{"formula": "Sc2CoGa", "sg": "P4/mmm, tetragonal", "xc": "MACE-MPA-0 (machine-learned potential)", "lowest optical phonon at the zone centre (negative if imaginary) [cm⁻¹]": 115.8}
{"formula": "Sn3Ge2Si", "sg": "P3m1, trigonal", "case": "-1.5% biaxial strain in the (0001) plane", "xc": "GGA-PBEsol", "volume [Å³/atom]": 27}
{"formula": "Ga2TeSe", "sg": "P6_3mc, hexagonal", "case": "+1.6% biaxial strain in the (0001) plane", "xc": "HSE06@PBE", "theoretical smallest direct gap [eV]": 0.697, "expt.": "GaTe0.5Se0.5 (alloy, monoclinic, C2/m): band gap = 1.8 eV (nanostructure, photoluminescence)"}
{"formula": "α-O", "sg": "C2/m", "case": "+2% uniaxial strain along [010]", "xc": "BEEF-vdW", "largest spin moment on one atom [μB]": 0.821, "energy relative to the unstrained cell [meV/atom]": -0.110, "uniaxial stress, positive in tension [GPa]": 0.120}
{"formula": "YInTi2O7", "sg": "Imma", "xc": "HSE", "theoretical band gap [eV]": 3.0}
{"formula": "Cr4Fe2AlGa", "sg": "Pmmn, orthorhombic", "xc": "SCAN", "density of states within about 0.4 eV of the Fermi level [states/eV per atom]": 0.723}
{"formula": "AlSiO3", "sg": "P-31m, trigonal", "case": "-1% uniaxial strain along [1-100]", "xc": "HSE", "lattice constant a [Å]": 4.676, "lattice constant c [Å]": 5.602, "density [g/cm³]": 3.207, "mean distance to the nearest neighbour [Å]": 1.701, "shortest distance from Si to its first shell of neighbours [Å]": 1.656, "longest distance from Si to its first shell of neighbours [Å]": 1.659}
{"formula": "Mo4Cu3", "sg": "Fmmm", "xc": "MACE-MPA-0 (machine-learned potential)", "lowest optical phonon at the zone centre (negative if imaginary) [cm⁻¹]": 53.14}
{"formula": "CrNi3As2", "sg": "Ibam, orthorhombic", "case": "on the lattice of CrPd3As2", "xc": "GGA-PBEsol", "net magnetic moment [μB/atom]": 0.3}
{"formula": "MoSn2S6", "sg": "P-31m, trigonal", "xc": "vdW-DF2", "formation energy [eV/atom]": -0.5}
{"formula": "V3C", "sg": "Pnma, orthorhombic", "xc": "HISS", "volume [Å³/atom]": 11}
{"formula": "Ag2AlInO4", "sg": "P2/m, monoclinic", "xc": "SevenNet-0 (machine-learned potential)", "shear modulus (Hill average) [GPa]": 36.09, "Young's modulus (Hill average) [GPa]": 98.62, "Poisson's ratio (Hill average)": 0.366, "longitudinal speed of sound in a polycrystal [km/s]": 5.114, "transverse speed of sound in a polycrystal [km/s]": 2.348, "elastic Debye temperature [K]": 331.9}
{"formula": "HfZr7", "sg": "Immm, orthorhombic", "case": "-1.2% biaxial strain in the (100) plane", "xc": "GGA-PBEsol", "density of states within about 0.2 eV of the Fermi level [states/eV per atom]": 1.036, "energy relative to the unstrained cell [meV/atom]": 4.443, "mean in-plane stress, positive in tension [GPa]": -2.727}
{"formula": "Li2InGaSSe3", "sg": "P1", "xc": "PET-OMat-S (machine-learned potential)", "shear modulus (Hill average) [GPa]": 17.01, "Young's modulus (Hill average) [GPa]": 43.83, "Poisson's ratio (Hill average)": 0.288, "longitudinal speed of sound in a polycrystal [km/s]": 3.807, "transverse speed of sound in a polycrystal [km/s]": 2.076, "elastic Debye temperature [K]": 237.1}
{"formula": "rock-salt indium antimonide", "xc": "HSE", "volume [Å³/atom]": 28, "expt.": "InSb (F-43m): volume = 34.12 Å³/atom (diffraction)"}
{"formula": "MnFeB8", "sg": "P2/m", "xc": "SCAN+rVV10", "density of states within about 0.2 eV of the Fermi level [states/eV per atom]": 0.164, "spin polarisation near the Fermi level [%]": -33.23, "largest spin moment on one atom [μB]": 0.718}
{"formula": "Co8Cu", "sg": "I4/mmm", "xc": "PET-OMat-S (machine-learned potential)", "formation energy [eV/atom]": 0.1}
{"formula": "LuCuBi2", "sg": "P4/nmm, tetragonal", "xc": "HSE", "lowest optical phonon at the zone centre (negative if imaginary) [cm⁻¹]": 18.21}
{"formula": "Mn3Pt", "sg": "P-4m2, tetragonal", "case": "+4.5% biaxial strain in the (100) plane", "xc": "PBEsol+DMFT", "largest lasting moment of a d shell in the paramagnet [μB]": 3.335, "largest instantaneous moment of a d shell [μB]": 3.548}
{"formula": "KAlSiO4", "sg": "I-4, tetragonal", "case": "-1.5% biaxial strain in the (001) plane, other dimensions held", "xc": "GGA-PBEsol", "hole mass (harmonic mean over directions) [m_e]": 2.635, "median energy of the optical transitions [eV]": 12.47, "energy relative to the unstrained cell [meV/atom]": 3.359, "mean in-plane stress, positive in tension [GPa]": -2.104}
{"formula": "CrMoN2", "sg": "P4/mmm, tetragonal", "xc": "HSE", "remark": "doubtful", "net magnetic moment [μB/atom]": 0.3}
{"formula": "InGaPSb", "sg": "Pmmm, orthorhombic", "xc": "vdW-DF3-opt2", "theoretical band gap [eV]": 0.0}
{"formula": "Rb2TeO2F4", "sg": "I4/m, tetragonal", "case": "-2.25% uniaxial strain along [100], other dimensions held", "xc": "GW (G0W0@r2SCAN)", "theoretical smallest direct gap [eV]": 7.484, "median energy of the optical transitions [eV]": 17.62}
{"formula": "In4AlP3Sb2", "sg": "Imm2, orthorhombic", "xc": "PET-MAD-S 1.6 (machine-learned potential)", "shear modulus (Hill average) [GPa]": 27.18, "Young's modulus (Hill average) [GPa]": 70.38, "Poisson's ratio (Hill average)": 0.295, "Vickers hardness (empirical estimate) [GPa]": 4.104, "longitudinal speed of sound in a polycrystal [km/s]": 4.376, "transverse speed of sound in a polycrystal [km/s]": 2.361}
{"formula": "HfZrTiTe6", "sg": "Cm, monoclinic", "xc": "TPSS", "theoretical band gap [eV]": 0.0}
{"formula": "In3AlNAs3", "sg": "P3m1, trigonal", "xc": "GFN1-xTB (tight binding)", "volume [Å³/atom]": 23}
{"formula": "magnesium sulfide", "sg": "P3m1, trigonal", "xc": "HISS+SOC", "theoretical smallest direct gap [eV]": 5.068}
{"formula": "GaB4As3PSb", "sg": "P1, triclinic", "case": "+2% biaxial strain in the (100) plane, other dimensions held", "xc": "r²SCAN", "mean distance to the nearest neighbour [Å]": 2.116, "shortest distance from Sb to its first shell of neighbours [Å]": 2.303, "longest distance from Sb to its first shell of neighbours [Å]": 2.330}
{"formula": "C7H5NO5", "sg": "P-1, triclinic", "xc": "SevenNet-0+D3(BJ) (machine-learned potential)", "formation energy [eV/atom]": -0.5}
{"formula": "La2Ni3MnSn4", "sg": "P-4m2, tetragonal", "xc": "MS-B86bl", "remark": "not the ground state", "net magnetic moment [μB/atom]": 0.4}
{"formula": "C4H8N12O6", "sg": "P21/c", "xc": "HSE06+D3(BJ)", "theoretical band gap [eV]": 3.1}
{"formula": "Y4Al3GaO12", "sg": "P-1, triclinic", "xc": "r²SCAN", "theoretical smallest direct gap [eV]": 6.362}